Q: What does PET-OMAD-S (machine-learned potential) give for Mg3HgTe4 in No. 215 (at a pressure of 4 GPa)?
A: The volume is 30.7 Å^3/atom.

Task: estimate the r²SCAN result for Mg2CdZnSeS3 in Cm.
Answer: volume 23.4 Å^3/atom

Q: What does SG4 give for K2ScRuO6 in No. 225?
A: The volume is 12.5 Å^3/atom.

Q: What does PET-OMat-S (machine-learned potential) give for Sr2NiZnN in No. 123?
A: The volume is 21.4 Å^3/atom.

Task: estimate the GFN1-xTB (tight binding) result for rock-salt PbSe in Fm-3m (+1% biaxial strain in the (110) plane).
Answer: volume 26.3 Å^3/atom
As measured, unstrained PbSe (Fm-3m) has a volume of 28.67 Å³/atom (298 K, diffraction).

Q: What does LDA give for GaAl3P3As in Pm?
A: The volume is 20.6 Å^3/atom.

Q: What does LDA give for MoPd in Pmma?
A: The volume is 14.4 Å^3/atom.

Task: estimate the r2SCAN+D3(BJ)+SOC result for MoSiSb in I4mm.
Answer: volume 16.7 Å^3/atom

Task: estimate the rVV10 result for Hf3Se3S2Te in No. 1.
Answer: volume 26.1 Å^3/atom

Task: estimate the LDA result for Na4SeS in P4/mmm (1 + 1 superlattice).
Answer: volume 23.1 Å^3/atom

Q: What does r²SCAN give for Nb2Ta3V in No. 166?
A: The volume is 17.9 Å^3/atom.

Task: estimate the r²SCAN result for Pt3Pd2 in No. 164.
Answer: volume 15.1 Å^3/atom